DFT results

Calculations on rhombohedral Co2RuAl4 [R3m] with r²SCAN (remark: doubtful: the average over energy may be far from the value at the Fermi level itself, and can even change the other way) yield a DOS within ~0.2 eV of EF of 0.491 states/eV per atom.

With GGA-PBEsol, we obtain for rhombohedral LiOH [R3m] a cell volume per atom of 7.5 Å³ per atom. Experiment gives LiOH (P4/nmm) a volume of 9.08 Å³/atom (diffraction).